Simulation summary

CuTlO2 (P63/mmc) / LDA (remark: doubtful: it includes the strain energy of another functional's geometry) / E$_f$ -0.8 eV atom⁻¹
trigonal Ge$_2$As$_2$Te$_5$ (P$\bar{3}$m1), (0001) in-plane biaxial strain of +1.2% / LDA (remark: doubtful: the gap is so narrow that the bands may be crossed or inverted) / calculated band gap 0.0 eV
orthorhombic Sc$_3$Al$_2$InN$_6$ (Pmm2) / GGA-PBEsol / harmonic average of the effective mass of holes over crystal directions 0.458 m0
ZrPtSi2 (Pmn21), +2.4% biaxial strain in the (001) plane / GGA-PBEsol / longest Si–neighbour distance in the first coordination sphere 2.938 Å / out-of-plane strain ε$_⊥$ for the (001) orientation -2.011 %
tetragonal Sr$_2$HfFeO$_6$ (P4/mmm) / GGA-PBEsol / V/N 12 Å³/atom
orthorhombic ordered Sn$_{0.5}$Si$_{0.5}$O$_2$ (Cmmm), (001) in-plane biaxial strain of -1.5% / GGA-PBEsol / lattice constant a 6.184 Å / b 6.339 Å / lattice parameter c 2.988 Å / density ρ 5.976 g cm⁻³ / mean nearest-neighbor separation 1.831 Å / shortest bond length from Si to its first coordination sphere 1.743 Å
trigonal S (P3$_1$21), (0001) in-plane biaxial strain of +1.5% / revPBE+D3 / calculated band gap 1.9 eV; vs expt.: unstrained S (orthorhombic, Fddd): band gap 2.6 eV
orthorhombic ordered InP$_{0.75}$As$_{0.25}$ (Amm2), uniaxial strain ε = +1% along [001] / GFN1-xTB (tight binding) / E(ε) − E(0) 0.372 meV per atom / uniaxial tensile stress (negative in compression) 0.422 GPa
BiSbTe3 (C2/m) / r²SCAN+D3(BJ)-ATM (remark: doubtful: it includes the strain energy of another functional's geometry) / E$_f$ -0.1 eV atom⁻¹
W3NbS7Se (P3m1), +2% biaxial strain in the (0001) plane / r²SCAN+D3(BJ) / out-of-plane strain ε$_⊥$ for the (0001) orientation -0.661 %
L12 ZrIr$_3$ / GGA-PBE / V/N 16 Å³/atom; vs expt.: volume 15.33 Å³/atom (diffraction)
monoclinic PbSi$_2$S (Cm), at p = 3 GPa / GGA-PBE / density of states N(E) averaged over approximately E$_F$ ± 0.4 eV 0.303 states/eV per atom
tetragonal Hf$_2$N (P4$_2$/mnm), (001) in-plane biaxial strain of +2% / GGA-PBEsol (remark: doubtful) / E(ε) − E(0) 15.73 meV per atom
orthorhombic LaLuAl$_2$O$_6$ (Pmma), Pmma-type order, 67% pairs of dissimilar atoms / MACE-MPA-0 (machine-learned potential) / ω$_{max}$(Γ) of the simulation cell 733.0 1/cm / energy relative to the ordered Imm2 structure 16.02 meV per atom
ZrSiO4 (P2), on the lattice of TiSiO4 / r²SCAN / calculated band gap 5.5 eV; vs expt.: unstrained ZrSiO4 (I41/amd): band gap 7.1 eV (estimate from synchrotron-excited luminescence spectra)
orthorhombic Ca$_2$OF$_2$ (Cmmm), at p = 1.5 GPa / GGA-PBEsol / effective mass of electrons 0.63 m0